Calculated properties

| crystal | space group | case | measured | theory | remark | calculated bandgap energy [eV] |
|---|---|---|---|---|---|---|
| LaAg2Zn2 | - | film with its surfaces parallel to the (100) planes, ~8 Å thick, indexed on the ordered crystal's axes, outermost Ag replaced by Hg | - | r2SCAN | - | 0.00 |
| NbTe2 (niobium ditelluride) | P63/mmc | 2D sheet, 3-layer | bulk NbTe2 (C2/m): band gap = 0 eV (a metal, no gap) | rVV10 | - | 0.00 |
| CdHg2Te3 | Cc | (010) slab, film 20.7 angstroms in thickness | - | HISS | - | 1.18 |
| InGaTe3 | C2 | - | - | HISS+SOC | - | 1.28 |
| La5NS4 | R-3m | (11-20) surface, 6.0 Å film | - | HISS | - | 0.00 |
| Ti6AlSnC2 | Fm-3m | - | - | HSE06 | - | 0.00 |
| PdNiF6 | R-3 | - | - | HSE06 | - | 3.56 |
| Cd4ZnS4Te | R3m | - | - | r2SCAN | doubtful: the gap is so narrow that the bands may be crossed or inverted | 0.13 |
| ScHfN2 | R-3m | - | - | HSE06 | - | 0.00 |
| Ta2Ni3Zn | P63/mmc | - | - | HSEsol | - | 0.00 |
| HfZrTiNi4AsP3 | Pm | - | - | r2SCAN | - | 0.00 |
| ScAlSe2Te | Imm2 | - | - | SG4 | - | 0.50 |